Simulation summary

As measured, Cu2O (Pn-3m) has a volume of 12.97 Å³/atom (diffraction). rSCAN predicts that cuprite (Cu2O) has an average volume per atom of 12.9 A^3/atom.
SevenNet-l3i5 (machine-learned potential) gives In2Ga3AlN6 (No. 8) (+3% isotropic strain within the (001) plane) an average volume per atom of 13.4 A^3/atom.
PBE gives RuCoP3 (No. 116) an average volume per atom of 13.6 A^3/atom.
PBE predicts that Zr3Al3C5 (No. 194) (uniaxially strained by -1% along [1-100]) has an average volume per atom of 12.2 A^3/atom.